DFT results

Zn2Mg5O7 in R-3m (-2.25% [11-20] uniaxial strain) was studied in DFT-PBEsol, where its harmonic mean of the directional hole effective masses equals 1.095 m_e, its ΔE vs. the undeformed cell equals 4.425 meV atom⁻¹ and its uniaxial normal stress (compression negative) equals -6.674 GPa. Within SevenNet-0+D3(BJ) (machine-learned potential), Be5ZnO6 in Cm (-1% biaxial strain in the (001) plane) is found to have a ΔE vs. the undeformed cell of 2.088 meV atom⁻¹ and a mean in-plane stress (negative in compression) of -4.460 GPa. Within DFT-PBEsol, Cd3Mg2S4Te in I-4m2 is found to have a harmonic mean of the directional hole effective masses of 0.536 m_e, a Voigt–Reuss–Hill shear modulus of 16.33 GPa, a Young's modulus (Voigt–Reuss–Hill average) of 44.56 GPa, a C11 of 86.16 GPa and a C12 of 36.59 GPa. FeAlF5 in Immm was studied in DFT-PBEsol, where its cell volume per atom equals 11.9 Å³/atom. Experiment gives it a volume of 11.71 Å³/atom (diffraction). Within DFT-PBEsol, Y2La4O9 in C2/m ((100) in-plane biaxial strain of -2.25%) is found to have a cell volume per atom of 14.8 Å³/atom. Hf2Ca2GeCl5 in Immm was studied in DFT-PBE (remark: doubtful: it relaxed to a cell whose proportions differ from the given one's by over 8%), where its cell volume per atom equals 24.7 Å³/atom. Within DFT-r2SCAN, TaLiTeO6 in Imma is found to have an electron band mass of 0.64 m_e. CoNiTi2O6 in R3 (+1.2% uniaxial strain along [0001]) was studied in DFT-r2SCAN (remark: not the ground state), where its cell volume per atom equals 10.2 Å³/atom.